Computed values

Crystal & Symmetry & Functional & Result & measured \\
\hline
Be2LiBO4 & I-42m & hybrid DFT (HSE06) & calculated smallest direct gap 8.71 eV & - \\
Pb2RuH6 & Fm-3m & r2SCANh & calculated smallest direct gap 2.22 eV; ρ 8.24 g cm⁻³ & - \\
Hf2GaZn2N5 & R3m & DFT (r2SCAN) & calculated smallest direct gap 2.60 eV & - \\
BeThO3 & R-3c & hybrid DFT (HSE06) & calculated smallest direct gap 6.17 eV & - \\
GaZnBS4 & I-4 & HSEsol & calculated smallest direct gap 3.10 eV; ρ 3.71 g cm⁻³ & - \\
AlLiAsCl7 & P6_3mc & hybrid DFT (HSE06) & calculated smallest direct gap 5.44 eV & - \\
Y3SbSe6 & P21/m & hybrid DFT (HSE06) & calculated smallest direct gap 1.93 eV & - \\
Lu2SeF4 & P4_2/mnm & r2SCANh & calculated smallest direct gap 4.27 eV; ρ 8.96 g cm⁻³; energy above the lowest-energy combination of other phases 95 meV/atom & - \\
MnK2Br6 & Fm-3m & DFT (PBE) & calculated smallest direct gap 0.72 eV & - \\
BeSiF6 & R-3 & DFT (r2SCAN) & calculated smallest direct gap 9.66 eV & - \\
RuPO4 & Cmcm & DFT (r2SCAN) & calculated smallest direct gap 0.72 eV & - \\
TlLaF6 & P21/m & hybrid DFT (HSE06) & calculated smallest direct gap 5.00 eV & - \\
NaAgTe & F-43m & HSEsol & calculated smallest direct gap 1.33 eV; ρ 5.44 g cm⁻³; energy above the lowest-energy combination of other phases 80 meV/atom & - \\
KTaF6 & Fm-3m & PBE0 & calculated smallest direct gap 9.63 eV; ρ 2.89 g cm⁻³ & - \\
Mn2OCl2 & F222 & DFT (r2SCAN) & calculated smallest direct gap 2.30 eV & - \\
Bi2Mg2Ba2O & I4/mmm & r2SCAN+rVV10 & calculated smallest direct gap 0.35 eV & - \\
cubic MnKCl3 & - & r2SCAN+U & calculated smallest direct gap 4.85 eV & - \\
cubic perovskite HfSrO3 & - & hybrid DFT (HSE06) & calculated smallest direct gap 5.65 eV & HfSrO3 (Pnma): band gap = 6.1 eV (film, spectroscopic ellipsometry) \\
Au2TlKI4 & I422 & hybrid DFT (HSE06) & calculated smallest direct gap 3.46 eV & - \\
K2Tl4C3O9 & Cm & hybrid DFT (HSE06) & calculated smallest direct gap 4.38 eV & - \\
BaZn2P2O8 & R-3 & DFT (r2SCAN) & calculated smallest direct gap 4.90 eV & - \\
zinc-blende ZnPo & - & hybrid DFT (HSE06) & calculated smallest direct gap 0.47 eV & - \\
AgLiO2 & P4_2/mmc & DFT (r2SCAN) & calculated smallest direct gap 1.48 eV & - \\
RhRbF4 & I4/mcm & hybrid DFT (HSE06) & calculated smallest direct gap 2.75 eV & - \\